| Formula | Space group | Case | Method | Remark | Result | lab value |
|---|---|---|---|---|---|---|
| PdPTe | Cm, No. 8 | - | DFT (PBE) | doubtful: it includes the strain energy of another functional's geometry | formation energy -0.09 eV per atom | - |
| InGaS<sub>3</sub> | R3c, No. 161 | (11-20) slab, 9.5 Å slab | DFT (PBEsol) | - | electron affinity 5.44 eV | - |
| PbSnO<sub>3</sub> | Cmcm, No. 63 | neutral lead antisite on the tin site, calculated in a cell of 30 atoms | B3LYP | - | theoretical widest gap near the Fermi level 3.170 eV; theoretical gap between filled and empty levels 3.170 eV | undoped PbSnO3 (Fd-3m): band gap 2.8 eV (powder, UV-vis diffuse reflectance) |
| Sn3Ge4Si3 | R3m | neutral Ge-on-Sn antisite (next to 1 Ge and 3 Si), 30-atom cell | DFT (PBEsol) | - | mean outward shift of the defect site's first shell of neighbours -0.136 Å; largest shift of a host atom 0.137 Å | - |
| Pt<sub>5</sub>Pd<sub>3</sub> | P2/m, No. 10 | - | rev-vdW-DF2 | doubtful | density of states within about 0.4 eV of the Fermi level 1.470 states/eV per atom | - |
| Ni<sub>2</sub>Ag<sub>3</sub> | C2/m, No. 12 | (100) slab, 3.8 Å slab | EAM (force field) | - | surface energy 1.27 J/m² | - |
| AgCu<sub>2</sub>Sn | Pmn2<sub>1</sub>, No. 31 | - | DFT (PBE) | - | density of states within about 0.2 eV of the Fermi level 0.279 states/eV per atom | - |
| (112̄0) CdLi₂SiGe₂ surface | No. 160 | 8.7 Å film | PBEsol+D3(BJ) | doubtful | density of states within about 0.2 eV of the Fermi level 0.116 states/eV per atom | - |
| Hg<sub>2</sub>AsI | R3m, No. 160 | atomically thin sheet, number of layers: 2 | DFT (LDA) | - | density of states within about 0.2 eV of the Fermi level 0.100 states/eV per atom | - |
| ThPdSn | F-43m, No. 216 | zirconium substitutional on thorium, 1-in-8 replacement | DFT (PBEsol) | - | substitution energy 0.48 eV | - |
| AlInPAs | Cm | - | GFN1-xTB (tight binding) | - | volume 23.6 Å³ per atom | - |
| ReMo₃S₆Se₂ | No. 8 | V(Mo)⁰ defect (site 2 of 3), 24-atom cell | r²SCAN+D3(BJ) | - | mean outward shift of the defect site's first shell of neighbours -0.021 Å; largest shift of a host atom 0.502 Å | - |
| Hf2TaC3 | Immm | - | DFT (PBE) | - | density of states within about 0.4 eV of the Fermi level 0.224 states/eV per atom; Drude plasma energy (mean over directions) 5.556 eV; resistivity times mean free path, ρλ (mean over directions) 12.61 10⁻¹⁶ Ω m²; energy of mixing from TaC and HfC in the Fm-3m structure -37.27 meV/atom | - |
| NiAgIn4 | I422 | - | MACE-MPA-0 (machine-learned potential) | - | lowest optical phonon at the zone centre (negative if imaginary) 50.49 cm⁻¹ | - |
| ZrTa<sub>2</sub>Si<sub>6</sub> | C222, No. 21 | (001) slab, 13.4 Å slab | DFT (r2SCAN) | doubtful: it includes the strain energy of another functional's geometry | surface energy 2.45 J/m² | - |
| Fe | Fm-3m | (001) surface, 13.6 Å film | DFT (PBEsol) | doubtful | density of states within about 0.2 eV of the Fermi level 1.901 states/eV per atom | - |
| hexagonal close-packed Mg | - | - | DFT (LDA) | - | volume 21.5 Å³ per atom | volume 23.79 Å³/atom (diffraction) |
| L12 PdNi<sub>3</sub> | - | gold substitutional on nickel, doped with 4.17% gold | DFT (PBE) | - | density of states within about 0.4 eV of the Fermi level 1.545 states/eV per atom; spin polarisation near the Fermi level -63.27 %; net spin moment of the cell 17.53 μB; largest spin moment on one atom 0.708 μB | - |
| W<sub>7</sub>Mo | Pm-3, No. 200 | lead substitutional on molybdenum, doped with 12.5% lead | DFT (PBEsol) | - | density of states within about 0.4 eV of the Fermi level 0.513 states/eV per atom | - |
| GePb<sub>3</sub>C<sub>3</sub>Sn | Pmm2, No. 25 | - | DFT (LDA) | - | density of states within about 0.4 eV of the Fermi level 0.134 states/eV per atom | - |
| PbBi | Fm-3m | (001) surface, 9.6 Å film | WC | doubtful: it includes the strain energy of another functional's geometry | surface energy 0.34 J/m² | - |
| NbWS<sub>4</sub> | P-6m2, No. 187 | antimony substitutional on sulfur (next to 3 Nb), doped with 25% antimony | DFT (LDA) | - | density of states within about 0.4 eV of the Fermi level 0.235 states/eV per atom | - |
| In<sub>4</sub>GaSb<sub>5</sub> | Imm2, No. 44 | - | DFT (PBEsol) | - | formation energy -0.08 eV per atom | - |
| Ge<sub>5</sub>Sn | P3m1, No. 156 | (11-20) slab, 8.2 Å layer with hydrogen surface passivation | DFT (PBEsol) | - | electron affinity 3.67 eV | - |